- calcium strontium zirconium oxide (CaSrZr₂O₆) (Pmm2, orthorhombic): PBE electron effective mass m* 0.67 mₑ
- Mo₂Pt₃Pd intermetallic (Pmm2, orthorhombic), (001) in-plane biaxial strain of +2%: LDA (VWN) electronic DOS in a window of about ±0.2 eV centered on the Fermi energy 0.641 states/eV per atom
- Nb (Im-3m): PW91 electronic DOS in a window of about ±0.2 eV centered on the Fermi energy 1.540 states/eV per atom, ⟨v_F⟩ 5.517 10⁵ m/s, Voigt–Reuss–Hill shear modulus 23.05 GPa, Hill Young's modulus E_H 66.19 GPa, C11 243.3 GPa, C12 135.2 GPa [measured: shear modulus 36.7 GPa (bcc), Young's modulus 105 GPa (bcc, 298 K), C11 246.2 GPa (298 K, ultrasonic pulse superposition), C12 133 GPa (bcc)]
- cubic ZrN: LDA volume 11.6 Å^3/atom [measured: volume 11.99 Å³/atom (diffraction)]
- yttrium indium gallium oxide (YIn₂GaO₆) (R3, rhombohedral): MACE-MPA-0 (machine-learned potential) incompressibility 146 GPa
- ZrTiO4 (Cmmm), +1.5% uniaxial strain along [001]: PET-MAD-S 1.6+D3(BJ) (machine-learned potential) volume 11.6 Å^3/atom
- NiCuAl2 (Imm2): PBE electronic DOS in a window of about ±0.2 eV centered on the Fermi energy 0.381 states/eV per atom, ⟨v_F⟩ 6.653 10⁵ m/s
- TeMoO6 (P4mm): PBE density ρ 4.733 g/cm3, average nearest-neighbor distance 1.862 Å, lattice parameter a 5.370 Å, ⟨d⟩ from the Te site to its 5 NNs 1.919 Å
- yttrium scandium indium nitride (YScIn₂N₄) (Pmmm, orthorhombic), +1% uniaxial deformation along [001]: PET-MAD-S 1.6 (machine-learned potential) E_strain 1.249 meV atom⁻¹, uniaxial stress (tension positive) 3.106 GPa
- Na₄Br₃Cl (Pm3̄m, cubic), (001) in-plane biaxial strain of +2%: GW (G₀W₀@PBE) calculated bandgap 6.91 eV
- CdCuO2 (P4/mmm), on the lattice of CaCuO2: LDA electronic DOS in a window of about ±0.2 eV centered on the Fermi energy 0.181 states/eV per atom, ⟨v_F⟩ 6.422 10⁵ m/s
- InAlB₂P₄ (R3m, rhombohedral): PBE ΔH_f -0.05 eV/atom
- CdHgBe2S4 (P3m1), -0.75% uniaxial strain along [0001]: PBEsol ⟨ε_⊥⟩ 0.283 %
- molybdenum vanadium sulfide (MoVS₄) (P6̄m2, hexagonal): PBE+D3(BJ) volume 16.9 Å^3/atom
- 3C-SiC: non-SCC DFTB (tight binding) polycrystalline transverse sound velocity 7.673 km s⁻¹, Debye temperature Θ_D from the average sound velocity 1144 K [measured: Debye temperature 1200 K (3C); SiC (phase not stated): transverse speed of sound 7.485 km/s (ceramic)]
- Mo2SeTe3 (P-3m1), P-3m1 order with 20% unlike pairs: TASK electron effective mass m* 0.85 mₑ